Crystal	Space group	System	Functional	Remark	Result	experimental value
Au4Ag2In3	C2/m	-	vdW-DF-cx	doubtful: it relaxed to a cell whose proportions differ from the given one's by over 8%	D(E) averaged from about 0.2 eV below to about 0.2 eV above EF 0.296 states/eV per atom	-
monoclinic tin gallium sulfide (SnGa4S7)	Pc, no. 7	-	HSE	-	calculated minimum vertical band gap 3.498 eV	band gap 3.1 eV (monoclinic)
monoclinic TiPtRu2 intermetallic	P2_1/m, no. 11	-	r²SCAN	-	ρ_calc 12.86 g/cm³; nearest-neighbor distance averaged over all atoms 2.650 Å; a 4.783 Å; unit cell dimension b 4.367 Å; c lattice constant 5.505 Å; interaxial angle β in the conventional cell 91.01 deg	-
monoclinic Li2CdSiS2Te2	C2, no. 5	in the Li2ZnSiS2Te2 lattice	HSE	-	calculated minimum vertical band gap 2.999 eV	-
orthorhombic lutetium rhodium copper germanide (Lu2RhCuGe4)	Amm2, no. 38	-	GGA-PBEsol	-	D(E) averaged from about 0.2 eV below to about 0.2 eV above EF 0.294 states/eV per atom	-
NaGdO2	R-3m	-	HLE17	-	highest spin moment of any atom 6.637 μ_B	-
trigonal SrGaSiH	P3m1, no. 156	-	GGA-PBEsol	-	cell volume per atom 18.3 Å3/atom	volume 19.00 Å³/atom (diffraction)
Co3Pd2Fe3	P3m1	on the lattice of Co3Pd2Ge3	SCAN+rVV10	-	net magnetization 1.94 μB/atom	-
monoclinic C6H8N8O8	C2/m, no. 12	external pressure of 3 GPa	r²SCAN+D3(BJ)	-	cell volume per atom 8.4 Å3/atom	C6H8N8O8 (C2/m) at ambient pressure: volume 9.69 Å³/atom (294 K, diffraction)
monoclinic MgTe2O5	C2/c, no. 15	-	SevenNet-l3i5+D3(BJ) (machine-learned potential)	-	cell volume per atom 14.1 Å3/atom	MgTe2O5 (Pbcn): volume 14.44 Å³/atom (295 K, diffraction)
hexagonal LaSH	P-6m2, no. 187	external pressure of 6 GPa	r²SCAN	-	hole eff. mass (directional harmonic avg.) 0.441 m_e	-
ScPt5As	P4/mmm	-	r²SCAN	-	incompressibility 208 GPa	-
triclinic Na3Cu3Sb2Se2S6	P1, no. 1	-	GGA-PBEsol	-	hole eff. mass (directional harmonic avg.) 0.621 m_e	-
tetragonal plutonium platinum germanide (Pu2Pt2Ge)	P4/mbm, no. 127	-	GGA-PBEsol	not the ground state	net magnetization 2.02 μB/atom	-
tetragonal MnNi3Co3Pt intermetallic	P4mm, no. 99	-	PET-OMat-S (machine-learned potential)	-	single-crystal elastic constant C44 121.8 GPa; Poisson's ratio νH in the Hill approximation 0.271; longitudinal sound speed in the polycrystalline material 5.168 km/s; polycrystalline shear wave velocity 2.895 km/s; elastic-constant Debye temperature TD 421.6 K	-
rhombohedral BC2V6	R-3, no. 148	under biaxial strain of -0.5% in the (0001) plane	r²SCAN	-	calculated energy band gap 0.00 eV	-